Computed values

HSE gives In4P2AsSb (P-4m2) (at a pressure of 2 GPa) a computed bandgap of 0.59 eV.

GGA-PBE predicts that Mg4Co7As6 (Im-3m) has a volume per atom of 13.8 Å³ per atom.

PBE+U predicts that La3YMn2O8 (P4mm) has a magnetic moment per atom of 0.00 μB per atom.

GGA-PBE gives yttrium scandate (P63/mmc) ((0001) biaxial strain, ε∥ = +3%, ε⊥ = 0) (remark: doubtful) a hole effective mass mh* harmonically averaged over directions of 1.420 m_e.

PET-OMat-S (machine-learned potential) predicts that ScBi2FeO6 (R3) has a volume per atom of 13.5 Å³ per atom.

r²SCAN predicts that TiMo3N2 (Imm2) (ε_biax = +2% in the (001) plane) has an electronic DOS in a window of about ±0.2 eV centered on the Fermi energy of 0.396 states/eV per atom.

r²SCAN gives La5Sn3 (P63/mcm) (remark: without LO-TO splitting) a highest optical phonon frequency at Γ of 134 cm^-1.

r2SCAN+rVV10 gives ZrMoS4 (P-6m2) (-2.4% biaxial strain in the (0001) plane) a strain energy per atom of 18.02 meV atom⁻¹ and a mean in-plane stress σ∥ (positive = tensile) of -6.160 GPa.

MACE-MPA-0 (machine-learned potential) gives Au2SnCO (Amm2) an E_form of 0.28 eV atom⁻¹.

PBE0@PBE gives Mo4SSe7 (Cm) (at 2 GPa) a computed bandgap of 1.66 eV.

r²SCAN gives platinum (Fm-3m) a crystal density of 21.12 g/cm3, a ⟨dNN⟩ of 2.789 angstrom, a length of lattice vector a of 3.944 angstrom and a mean distance d_avg of the 12 nearest atoms from the Pt site of 2.789 angstrom. Measurements on Pt (Fm-3m) find a density of 21.5 g/cm³ (native platinum) and a = 3.923 Å (face-centered cubic).

GGA-PBE predicts that ordered Cd0.25Zn0.75O (Pm) (ε_biax = -3% in the (001) plane) has a longest Cd–X distance (X = first-shell neighbor) of 2.234 angstrom and a strain perpendicular to the (001) plane of 3.407 %.

PET-OMat-S (machine-learned potential) gives Al2Cu (P-3m1) (ε_biax = +3% in the (11-20) plane) a volume per atom of 15.1 Å³ per atom. As measured, unstrained Al2Cu (I4/mcm) has a volume of 14.96 Å³/atom (diffraction).

GGA-PBE predicts that ordered Mg0.75Zn0.25O (P4/mmm) (at a pressure of 5 GPa) has a volume per atom of 9.6 Å³ per atom.

PET-OMat-S+D3(BJ) (machine-learned potential) gives InOBr (Pmmn) (+4.5% uniaxial strain along [010]) a lowest ω_opt(Γ) (< 0 if imaginary) of 49.67 cm^-1.

SevenNet-l3i5 (machine-learned potential) gives InGaAl2O6 (R3) a volume per atom of 10.1 Å³ per atom.